* C2H7N3S2 (space group P-1, no. 2), 2 GPa: HSE06+D3(BJ) (remark: doubtful) hole mass (harmonic mean over directions) 4.139 m_e
* LaInS2 (space group R-3m, no. 166): PET-MAD-S 1.6 (machine-learned potential) shear modulus (Hill average) 18.71 GPa, Young's modulus (Hill average) 49.46 GPa, elastic constant C11 78.91 GPa, elastic constant C12 33.36 GPa, elastic constant C13 32.55 GPa, elastic constant C33 63.90 GPa
* In2SnO (space group P63/mmc): DFT (LDA) (remark: doubtful: it includes the strain energy of another functional's geometry) formation energy -0.61 eV per atom
* ordered Ba0.5Sr0.5TlI3 (space group R3, no. 146), +1.5% [0001] uniaxial strain: PET-MAD-S 1.6+D3(BJ) (machine-learned potential) volume 49.0 Å³ per atom
* MnPd2Al4 (space group R-3m, no. 166): SevenNet-0 (machine-learned potential) elastic constant C44 31.78 GPa, Poisson's ratio (Hill average) 0.354, longitudinal speed of sound in a polycrystal 5.364 km/s, transverse speed of sound in a polycrystal 2.548 km/s, elastic Debye temperature 343.2 K
* SrHfTeO6 (space group P312, no. 149): mBJ mean electron effective mass 0.80 electron masses
* C14H10Br4FeS9 (space group P-1, no. 2), 4 GPa: HSE06+D3(BJ) net magnetic moment 0.13 μB per atom
* ordered Hf0.5Zr0.5SnAs (space group P4mm, no. 99): DFT (r2SCAN) formation energy -0.56 eV per atom
* ordered Hf0.75Ti0.25S2 (space group R-3m, no. 166): r²SCAN+D3(BJ) volume 22.0 Å³ per atom
* V2MoTe6 (space group C2/m, no. 12): SevenNet-0 (machine-learned potential) (remark: doubtful: it includes the strain energy of another functional's geometry) formation energy -0.36 eV per atom
* TiWS3Se (space group R3m, no. 160): HISS calculated band gap 0.00 eV
* Nb2SbO7F (space group Cmmm, no. 65), -3% equibiaxial strain in (001): DFT-PBEsol (remark: doubtful) mean electron effective mass 0.38 electron masses
* NbNiSi3 (space group Cmmm, no. 65), +1.6% [001] uniaxial strain: r²SCAN+rVV10 volume 14.3 Å³ per atom
* Sr2RhZn (space group Amm2): TM (remark: doubtful: it includes the strain energy of another functional's geometry) formation energy -0.17 eV per atom
* KNaPH (space group P3m1, no. 156): hybrid DFT (HSE06) volume 23.2 Å³ per atom
* ordered W0.5Mo0.5S1.25Te0.75 (space group P3m1, no. 156), -0.8% [11-20] uniaxial strain: r²SCAN+D3(BJ) energy relative to the unstrained cell 0.835 meV/atom, uniaxial stress, positive in tension -1.564 GPa
* Mn3FeGe2F12 (space group C2, no. 5): DFT (r2SCAN) density 3.890 g/cm³, mean distance to the nearest neighbour 2.001 Å, lattice constant a 10.82 Å, lattice constant b 9.716 Å, lattice constant c 5.532 Å, β of the conventional cell 119.3 °
* rutile GeO2 (space group P42/mnm), +1% uniaxial strain along [100]: DFT-PBEsol volume 9.5 Å³ per atom [experiment: unstrained GeO2 (P42/mnm): volume 9.26 Å³/atom (diffraction)]
* SnZnS2 (space group P63mc, no. 186): DFT (LDA) calculated smallest direct gap 1.121 eV
* Nb3Co3Pt2 (space group Pmm2): DFT (r2SCAN) (remark: doubtful) volume 14.9 Å³ per atom
* stannite-type Cu2ZnSiTe4, +3% [110] uniaxial strain: PET-MAD-S 1.6 (machine-learned potential) volume 27.0 Å³ per atom
* Ti3NbC3 (space group Cmcm, no. 63): revTPSS density of states within about 0.4 eV of the Fermi level 0.378 states/eV per atom
* ZrSe3 (zirconium triselenide) (space group Cmcm, no. 63), (010) biaxial strain, ε_∥ = -3%, ε_⊥ = 0: optB88-vdW density of states within about 0.2 eV of the Fermi level 0.096 states/eV per atom
* CrRuFeGa (space group F-43m, no. 216): WC net magnetic moment 0.26 μB per atom